Calculated properties

Task: estimate the PBEsol result for cubic Mn3InC (space group Pm-3m, No. 221) (collinear AFM, moments changing sign from one (111) plane to the next).
Answer: volumetric mass density 8.287 g cm⁻³ and average nearest-neighbor distance ⟨dNN⟩ 2.094 Å

Task: estimate the PBE+U result for orthorhombic Gd3AlO6 (space group Cmc2_1, No. 36).
Answer: E_form -3.77 eV atom⁻¹

Q: What does rev-vdW-DF2 give for tetragonal MgCuO2 (space group P4mm, No. 99)?
A: The volume per atom is 13.1 Å^3/atom.

Task: estimate the PBEsol result for hexagonal tungsten mononitride (space group P6_3mc, No. 186) (+4.5% biaxial (0001) strain at constant perpendicular cell length).
Answer: density of states within about 0.2 eV of the Fermi energy 0.777 states/eV per atom, mean Fermi velocity ⟨vF⟩ 3.452 10⁵ m/s, elastic strain energy 80.15 meV atom⁻¹ and mean in-plane normal stress in the tension-positive convention 23.11 GPa

Q: What does LDA (VWN) give for hexagonal aluminum nitride (space group P6_3/mmc, No. 194)?
A: The theoretical Eg^dir is 2.592 eV.
When AlN (F-43m) is measured, the smallest direct gap is 5.93 eV (film, spectroscopic ellipsometry).

Task: estimate the PET-OMat-S (machine-learned potential) result for trigonal CsTlTiF6 (space group P3m1, No. 156) ([11-20] axis strained uniaxially by -2%).
Answer: volume per atom 19.9 Å^3/atom

Task: estimate the PET-OMAD-S (machine-learned potential) result for NbAs (space group I41md).
Answer: elastic constant C44 76.71 GPa

Q: What does PBE give for 15R-SiC (space group R3m) (+1% uniaxial strain along [0001])?
A: The theoretical band gap is 1.92 eV.
In the lab, unstrained SiC (15R, R3m) shows a band gap of 3.0 eV (indirect).

Task: estimate the PBE result for trigonal BiNbS2Se2 (space group P3m1, No. 156).
Answer: density of states within about 0.2 eV of the Fermi energy 0.792 states/eV per atom

Q: What does r²SCAN give for FeB-type titanium monosilicide (space group Pnma, No. 62) (+2.25% biaxial (001) strain at constant perpendicular cell length)?
A: The density of states within about 0.2 eV of the Fermi energy is 0.291 states/eV per atom, the elastic strain energy is 15.54 meV atom⁻¹ and the mean in-plane normal stress in the tension-positive convention is 7.519 GPa.

Q: What does GFN1-xTB (tight binding) give for rock-salt titanium nitride (space group Fm-3m, No. 225) ([111] axis strained uniaxially by +1.6%)?
A: The volume per atom is 9.2 Å^3/atom.
Measurements on unstrained TiN (Fm-3m) find a volume of 9.49 Å³/atom (diffraction).

Task: estimate the LDA result for orthorhombic AlB7N8 (space group Imm2, No. 44).
Answer: volume per atom 8.9 Å^3/atom

Task: estimate the WC result for an atomically thin sheet of ReSTe (in the unit cell of WSTe) (remark: doubtful).
Answer: work function Φ 3.86 eV

Q: What does TPSS give for cubic thallium manganese fluoride (space group Pm-3m, No. 221) (uniaxial [001] strain of +2.25%, laterally clamped)?
A: The theoretical band gap is 2.02 eV.

Q: What does LDA give for rhombohedral ordered LaGa0.5In0.5O3 (space group R-3, No. 148) (remark: doubtful)?
A: The orientationally averaged effective hole mass (harmonic average) is 1.401 mₑ.

Task: estimate the r²SCAN result for tetragonal strontium stannate (space group I4/mcm, No. 140).
Answer: E − E(Pm-3m) -27.97 meV atom⁻¹

Q: What does PW91 give for orthorhombic ordered Ga0.75Al0.25P (space group Amm2, No. 38) (under biaxial strain of -2% in the (001) plane)?
A: The orientationally averaged effective hole mass (harmonic average) is 0.231 mₑ, the elastic strain energy is 7.104 meV atom⁻¹ and the mean in-plane normal stress in the tension-positive convention is -2.770 GPa.

Task: estimate the optB88-vdW result for trigonal Ge2Ga2Se5 (space group P-3m1, No. 164).
Answer: theoretical band gap 0.00 eV

Q: What does PBE give for rhombohedral BiAl3O6 (space group R3, No. 146)?
A: The lowest zone-center optical phonon frequency (negative if imaginary) is 125.3 1/cm.

Q: What does rigid-ion Morse (force field) give for MgZnO2 (space group Pmc21) (-2% uniaxial strain along [100])?
A: The lowest zone-center optical phonon frequency (negative if imaginary) is 90.30 1/cm.

Task: estimate the r²SCAN result for an atomically thin sheet of PtSSe.
Answer: ionization potential (IP) 6.17 eV

Q: What does MACE-MPA-0 (machine-learned potential) give for tetragonal Sr2LaBiO6 (space group P4/mmm, No. 123) (remark: without LO-TO splitting)?
A: The top zone-centre optical mode is 573 1/cm.

Q: What does LDA give for orthorhombic CdZn5Te6 (space group C222, No. 21)?
A: The volumetric mass density is 6.651 g cm⁻³, the average nearest-neighbor distance ⟨dNN⟩ is 2.646 Å, the a-axis lattice constant is 4.215 Å, the unit cell dimension b is 7.437 Å, the unit-cell edge length c is 19.19 Å and the average distance from the Zn site to the atoms in its nearest-neighbour shell is 2.637 Å.

Task: estimate the PBE+U result for hexagonal EuPt2B (space group P6_222, No. 180).
Answer: volume per atom 17.5 Å^3/atom